LiHgB3O6 (P21/c) by a learned potential, on a structure that the potential relaxed and DFT didn't → MLIP-relaxed volume (no DFT relaxation) 10.85 Å3/atom, E$_{f}$ (MLIP energy and geometry, not DFT-relaxed) -2.276 eV atom⁻¹, ΔE$_{MLIP}$ vs. competing phases (MLIP-relaxed, not DFT-relaxed) 40 meV/atom
sphalerite ZnSe by r²SCAN+rVV10 → density 5.34 g/cm3, energy above the convex hull of competing phases -494 meV/atom, E$_{coh}$ per atom 3.02 eV atom⁻¹ [experiment: density = 5.27 g/cm³ (Irtran 4), cohesive energy = 2.58 eV per atom (printed per chemical bond, four bonds per atom pair)]
Lu2ZrO4I2 (I4/mmm) by rev-vdW-DF2 → volume per atom 18.4 Å3/atom
BaSiN$_{2}$ (#64) by r2SCAN → hole effective mass in the heaviest direction 5.56 m_e, splitting between the top two valence bands at the VBM 0.38 eV, minimum same-k energy spacing from the lowest conduction band to the next near the conduction band minimum 0.00 eV, minimum VB1–VB2 splitting over states near the VBM 0.19 eV, absolute CBM offset between spin channels 0.00 eV, absolute VBM offset between spin channels 0.00 eV
lithium niobate-type MgGeO$_{3}$ by HSE06 → calculated electronic band gap 4.72 eV [experiment: MgGeO3 (Pbca): optical gap = 5.68 eV (polycrystal, 295 K, diffuse reflectance)]
Pb$_{2}$IBr$_{2}$Cl (#31) by r²SCAN+rVV10, averaged at 300 K → ⟨m$_{h}$*⟩ 1.28 m_e
Cs$_{2}$I$_{5}$Br (#160) by r²SCAN+rVV10 → calculated lowest direct bandgap 1.96 eV
NbSe$_{2}$I$_{2}$ (#12) by r2SCAN → hole effective mass in the heaviest direction 6.53 m_e, splitting between the top two valence bands at the VBM 0.78 eV, minimum energy separation to the next conduction band for states near the CBM 0.51 eV, minimum VB1–VB2 splitting over states near the VBM 0.59 eV, r²SCAN mean in-plane hole mass 1.81 m_e